DFT results

HfSi₃C₄ [Amm2], ordered, space group Pm
functional: HSE
strong-absorption onset (α = 10 μm⁻¹): 3.531 eV
spectral reflectance at 589 nm: 24.32 %
refractive index at 589 nm: 2.946
Im(ñ) at 589 nm: 0.000
refractive index at 193 nm: 2.950
Im(ñ) at 193 nm: 1.695

chalcopyrite CdSnAs2 [I-42d], +1.5% biaxial strain in the (110) plane
functional: mTASK
strong-absorption onset (α = 10 μm⁻¹): 1.764 eV
spectral reflectance at 589 nm: 36.59 %
refractive index at 589 nm: 3.768
Im(ñ) at 589 nm: 1.017
refractive index at 193 nm: 1.653
Im(ñ) at 193 nm: 2.229
experiment: unstrained CdSnAs2 (I-42d): refractive index 3.7 (experimental value quoted from a compilation)

Sc₂S₃ [R3̄m]
functional: TASK
strong-absorption onset (α = 10 μm⁻¹): 3.257 eV
spectral reflectance at 589 nm: 19.96 %
refractive index at 589 nm: 2.615
Im(ñ) at 589 nm: 0.000
refractive index at 193 nm: 1.610
Im(ñ) at 193 nm: 1.433

HfPt₂Se₆ [C2/m]
functional: HSE06+D3(BJ)
strong-absorption onset (α = 10 μm⁻¹): 1.862 eV
spectral reflectance at 589 nm: 42.43 %
refractive index at 589 nm: 4.377
refractive index at 193 nm: 2.118
Im(ñ) at 193 nm: 1.492

Lu₂ScCuO₆ [P1̄]
functional: GGA-PBEsol
strong-absorption onset (α = 10 μm⁻¹): 1.335 eV
spectral reflectance at 589 nm: 25.16 %
refractive index at 589 nm: 2.114
Im(ñ) at 589 nm: 1.266
refractive index at 193 nm: 2.299
Im(ñ) at 193 nm: 0.820

UO₃ [P6/mmm]
functional: HISS
strong-absorption onset (α = 10 μm⁻¹): 3.635 eV
spectral reflectance at 589 nm: 21.81 %
refractive index at 589 nm: 2.752
Im(ñ) at 589 nm: 0.000
refractive index at 193 nm: 1.650
Im(ñ) at 193 nm: 1.302

Ta2O5 [C2/m]
functional: GGA-PBEsol
strong-absorption onset (α = 10 μm⁻¹): 3.754 eV
spectral reflectance at 589 nm: 12.97 %
refractive index at 589 nm: 2.126
Im(ñ) at 589 nm: 0.000
refractive index at 193 nm: 1.924
Im(ñ) at 193 nm: 1.260
experiment: Ta2O5 (phase not stated): refractive index 2.24 (single crystal, at 514.5 nm)

CSe [Pnma], at 0.5 GPa
functional: r2SCAN+D3(BJ)
strong-absorption onset (α = 10 μm⁻¹): 2.687 eV
spectral reflectance at 589 nm: 20.04 %
refractive index at 589 nm: 2.621
Im(ñ) at 589 nm: 0.000
refractive index at 193 nm: 0.862
Im(ñ) at 193 nm: 0.575

CuGa₄AlTe₈ [P4̄2m], -3% axial strain in the [001] direction
functional: GGA-PBEsol
strong-absorption onset (α = 10 μm⁻¹): 1.319 eV
spectral reflectance at 589 nm: 38.59 %
refractive index at 589 nm: 3.907
Im(ñ) at 589 nm: 1.170
refractive index at 193 nm: 1.216
Im(ñ) at 193 nm: 2.234

SbOI [P4/nmm]
functional: HSE06+D3
strong-absorption onset (α = 10 μm⁻¹): 3.016 eV
spectral reflectance at 589 nm: 24.71 %
refractive index at 589 nm: 2.977
Im(ñ) at 589 nm: 0.000
refractive index at 193 nm: 1.686
Im(ñ) at 193 nm: 2.029

ZnTiO₃ [Pnma]
functional: HSE
strong-absorption onset (α = 10 μm⁻¹): 4.069 eV
spectral reflectance at 589 nm: 17.55 %
refractive index at 589 nm: 2.442
Im(ñ) at 589 nm: 0.000
refractive index at 193 nm: 1.769
Im(ñ) at 193 nm: 1.187

B5H9 [I4mm]
functional: HSE06+D3(BJ)
strong-absorption onset (α = 10 μm⁻¹): 7.226 eV
spectral reflectance at 589 nm: 6.600 %
refractive index at 589 nm: 1.691
Im(ñ) at 589 nm: 0.000
refractive index at 193 nm: 2.036
Im(ñ) at 193 nm: 0.000

BaAg2SiS3Se [P1]
functional: r²SCAN
strong-absorption onset (α = 10 μm⁻¹): 3.061 eV
spectral reflectance at 589 nm: 20.84 %
refractive index at 589 nm: 2.680
Im(ñ) at 589 nm: 0.016
refractive index at 193 nm: 2.179
Im(ñ) at 193 nm: 1.599

lithium niobate-type ZnGeO₃, -2.4% biaxial strain parallel to (112̄0), zero out-of-plane strain
functional: GGA-PBEsol
strong-absorption onset (α = 10 μm⁻¹): 3.962 eV
spectral reflectance at 589 nm: 14.24 %
refractive index at 589 nm: 2.212
Im(ñ) at 589 nm: 0.002
refractive index at 193 nm: 2.366
Im(ñ) at 193 nm: 0.671

double perovskite Ca₃WO₆, +1.2% axial strain in the [100] direction
functional: GGA-PBEsol
strong-absorption onset (α = 10 μm⁻¹): 3.611 eV
spectral reflectance at 589 nm: 16.44 %
refractive index at 589 nm: 2.364
Im(ñ) at 589 nm: 0.000
refractive index at 193 nm: 1.952
Im(ñ) at 193 nm: 0.323

Pb₃HgSe₂Te₂ [Amm2]
functional: HSE
strong-absorption onset (α = 10 μm⁻¹): 1.782 eV
spectral reflectance at 589 nm: 47.43 %
refractive index at 589 nm: 5.091
Im(ñ) at 589 nm: 1.278
refractive index at 193 nm: 1.244
Im(ñ) at 193 nm: 1.659

HfSn₂S₄Se₂ [P3̄m1]
functional: r2SCAN+D3(BJ)
strong-absorption onset (α = 10 μm⁻¹): 2.380 eV
spectral reflectance at 589 nm: 29.88 %
refractive index at 589 nm: 3.398
Im(ñ) at 589 nm: 0.201
refractive index at 193 nm: 2.519
Im(ñ) at 193 nm: 2.402

MgMoN₂ [P6₃/mmc], [112̄0]–[0001] shear strain: +1.5%
functional: r²SCAN
strong-absorption onset (α = 10 μm⁻¹): 2.236 eV
spectral reflectance at 589 nm: 37.40 %
refractive index at 589 nm: 4.129
Im(ñ) at 589 nm: 0.275
refractive index at 193 nm: 2.426
Im(ñ) at 193 nm: 2.078

Ga5H9 [I4mm], at 0.5 GPa
functional: HSEsol
strong-absorption onset (α = 10 μm⁻¹): 3.667 eV
spectral reflectance at 589 nm: 14.27 %
refractive index at 589 nm: 2.214
Im(ñ) at 589 nm: 0.000
refractive index at 193 nm: 1.936
Im(ñ) at 193 nm: 1.487

SrGe₃Te₄ [Pm]
functional: evGW0@r2SCAN
strong-absorption onset (α = 10 μm⁻¹): 1.295 eV
spectral reflectance at 589 nm: 48.31 %
refractive index at 589 nm: 4.371
Im(ñ) at 589 nm: 2.231
refractive index at 193 nm: 1.196
Im(ñ) at 193 nm: 2.035

Ag₂CdSnTe₄ [I4̄2m], -1% axial strain in the [001] direction
functional: r²SCAN
strong-absorption onset (α = 10 μm⁻¹): 1.155 eV
spectral reflectance at 589 nm: 25.28 %
refractive index at 589 nm: 2.827
Im(ñ) at 589 nm: 0.699
refractive index at 193 nm: 1.507
Im(ñ) at 193 nm: 2.102

LaAlSe₂ [Cm], under 3 GPa
functional: evGW0@r2SCAN
strong-absorption onset (α = 10 μm⁻¹): 2.457 eV
spectral reflectance at 589 nm: 33.26 %
refractive index at 589 nm: 3.720
Im(ñ) at 589 nm: 0.129
refractive index at 193 nm: 2.736
Im(ñ) at 193 nm: 2.096

ordered Si₀.₅Ge₀.₅ [P4̄m2], +1.5% (100) biaxial strain
functional: HSE
strong-absorption onset (α = 10 μm⁻¹): 2.635 eV
spectral reflectance at 589 nm: 35.06 %
refractive index at 589 nm: 3.903
Im(ñ) at 589 nm: 0.039
refractive index at 193 nm: 1.115
Im(ñ) at 193 nm: 2.914

BaAgPS4 [I-4]
functional: mBJ
strong-absorption onset (α = 10 μm⁻¹): 4.163 eV
spectral reflectance at 589 nm: 12.09 %
refractive index at 589 nm: 2.066
Im(ñ) at 589 nm: 0.000
refractive index at 193 nm: 1.986
Im(ñ) at 193 nm: 1.099

KAlSiO₄ [I4̄], -1% (001) biaxial strain
functional: HSE
strong-absorption onset (α = 10 μm⁻¹): 8.473 eV
spectral reflectance at 589 nm: 3.684 %
refractive index at 589 nm: 1.475
Im(ñ) at 589 nm: 0.000
refractive index at 193 nm: 1.582
Im(ñ) at 193 nm: 0.000
experiment: unstrained KAlSiO4 (kaliophilite): refractive index 1.532 (at 589 nm)

ordered K₂Na₀.₅Li₀.₅BP₂ [Cm], under 3 GPa
functional: r2SCANh
strong-absorption onset (α = 10 μm⁻¹): 3.109 eV
spectral reflectance at 589 nm: 17.74 %
refractive index at 589 nm: 2.455
Im(ñ) at 589 nm: 0.000
refractive index at 193 nm: 1.963
Im(ñ) at 193 nm: 1.161

Bi₄Ge₃O₁₂ [I4/mmm]
functional: rev-vdW-DF2
strong-absorption onset (α = 10 μm⁻¹): 3.478 eV
spectral reflectance at 589 nm: 22.36 %
refractive index at 589 nm: 2.794
Im(ñ) at 589 nm: 0.041
refractive index at 193 nm: 2.414
Im(ñ) at 193 nm: 1.934
experiment: Bi4Ge3O12 (I-43d): refractive index 2.15 (quoted scintillator value)

LiCuPb2Cl6 [R3]
functional: HSE
strong-absorption onset (α = 10 μm⁻¹): 4.100 eV
spectral reflectance at 589 nm: 12.14 %
refractive index at 589 nm: 2.070
Im(ñ) at 589 nm: 0.000
refractive index at 193 nm: 2.460
Im(ñ) at 193 nm: 0.910

BaZn₂As₂ [P3̄m1], -1% (0001) biaxial strain
functional: GGA-PBEsol
strong-absorption onset (α = 10 μm⁻¹): 1.285 eV
spectral reflectance at 589 nm: 40.77 %
refractive index at 589 nm: 3.815
Im(ñ) at 589 nm: 1.606
refractive index at 193 nm: 0.977
Im(ñ) at 193 nm: 2.219

AgH₄WNSe₄ [I4̄], at the lattice parameters of AgH₄WNS₄
functional: TASK
strong-absorption onset (α = 10 μm⁻¹): 1.974 eV
spectral reflectance at 589 nm: 35.15 %
refractive index at 589 nm: 3.596
Im(ñ) at 589 nm: 1.030
refractive index at 193 nm: 1.617
Im(ñ) at 193 nm: 1.256

Cs4Li2PBi [Amm2]
functional: DD-RSH-CAM
strong-absorption onset (α = 10 μm⁻¹): 2.345 eV
spectral reflectance at 589 nm: 26.77 %
refractive index at 589 nm: 3.127
Im(ñ) at 589 nm: 0.219
refractive index at 193 nm: 1.052
Im(ñ) at 193 nm: 0.973

Cs₂AuRhF₆ [Fm3̄m]
functional: GGA-PBEsol
strong-absorption onset (α = 10 μm⁻¹): 1.642 eV
spectral reflectance at 589 nm: 21.67 %
refractive index at 589 nm: 1.895
Im(ñ) at 589 nm: 1.138
refractive index at 193 nm: 1.660
Im(ñ) at 193 nm: 0.537